DFT results

formula	space group	system	functional	result	experiment
Ba2ZnIrO6	Fm-3m	-	r²SCAN	largest atomic moment 1.12 μB; magnetisation 0.00 T; lead of parallel spins over the best other order -51 meV per magnetic atom	-
PtS2	P6_3mc, #186	-	optB86b-vdW	energy of formation -0.40 eV/atom	PtS2 (P-3m1): formation enthalpy = -110.4 kJ/mol, or -0.3814 eV/atom (298 K)
LaAuI	P-3m1	-	vdW-DF-cx	volume 33.8 Å³/atom	-
Ni2TiS4	C2/m	double counting: fixed, kelvin: 600	PBEsol+DMFT at 600 K with a fixed double counting	magnetic ions' share of the states at the poorer edge of the gap by DMFT, taken as 0 if there is no gap or a wide band sets it 0.0 %	-
MnFe2Se4	I-4, #82	-	r²SCAN	density 4.65 g/cm³; cohesive energy 3.74 eV/atom	-
CsSbF6	R-3, #148	-	r2SCAN+rVV10	theoretical band gap 6.35 eV	-
In2Ta3Cl9	C2/m, #12	-	r2SCAN+rVV10	energy of formation -1.42 eV/atom	-
InRe3Se4Br2	C2/m, #12	-	r2SCAN+rVV10	density 7.71 g/cm³; energy above competing phases 35 meV/atom; cohesive energy 4.59 eV/atom	-
Cr3P	Pm-3n, #223	-	PBE	shear modulus 143 GPa; Young's modulus 363 GPa	-
Na4Ni2O5	C2, #5	-	r²SCAN	net moment 0.00 μB/atom	-
KMnSb	P4/nmm	-	HSE06	theoretical least direct gap 1.74 eV	-
TiNI	Pca21	-	r2SCAN+rVV10	net moment 0.00 μB/atom	-
PtCuZn	I4mm, #107	-	r²SCAN	bulk modulus 179 GPa	-
AgTeO3	P2_1/m, #11	-	HSE06	theoretical least direct gap 2.88 eV	-
URuGe	Pnma, #62	-	r²SCAN	density 12.09 g/cm³; energy above competing phases 15 meV/atom; cohesive energy 5.75 eV/atom; states at Fermi level 0.72 per eV per atom	-
Li4CaAs2	R-3m, #166	-	r²SCAN	volume 17.9 Å³/atom	-
Cs2AuCrBr6	I4/mmm, #139	-	r2SCAN+rVV10	energy of formation -1.25 eV/atom	-
Ti5BiSb4	P-3m1, #164	-	r²SCAN	energy of formation -0.50 eV/atom	-
CrF4	I4_1, #80	-	r2SCAN+U	volume 14.0 Å³/atom	CrF4 (C2/c): volume = 12.42 Å³/atom (diffraction)
SrBe2P2	I4/mmm	-	PBE	theoretical least direct gap 0.85 eV	-
DyRu3B2	P6/mmm, #191	-	PBE	energy of formation -0.46 eV/atom	-
Y2AlGe3	Pnma	-	r²SCAN	net moment 0.00 μB/atom	-
Cu3TiO4	Pnnm, #58	-	r²SCAN	largest atomic moment 0.62 μB; magnetisation 0.00 T; lead of parallel spins over the best other order -5 meV per magnetic atom	-
Sr2BN2Cl	R-3m	-	PBE	volume 21.1 Å³/atom	Sr2BN2Cl (Pnma): volume = 19.73 Å³/atom (diffraction)
AgBiOBr2	P2_1/m, #11	-	r2SCAN+rVV10	volume 21.8 Å³/atom	-
Tl3CdSbO5	P1, #1	-	HSE06	theoretical least direct gap 2.40 eV	-
Ra2PbO4	Pbam, #55	-	r²SCAN	net moment 0.00 μB/atom	-
TiS2	Pnma, #62	-	PBE	energy of formation -1.19 eV/atom	TiS2 (P-3m1): formation enthalpy = -1.406 eV/atom (powder, thermochemical tables of Kubaschewski et al.)
SmMoO3	R3c, #161	-	r2SCAN+U	energy of formation -2.89 eV/atom	-
TiFeH4	R-3m, #166	-	r²SCAN	net moment 0.00 μB/atom	-
KPdI3	Cmmm, #65	-	r2SCAN+rVV10	volume 43.2 Å³/atom	-
Y8As3I8	R-3m	-	r2SCAN+rVV10	net moment 0.00 μB/atom	-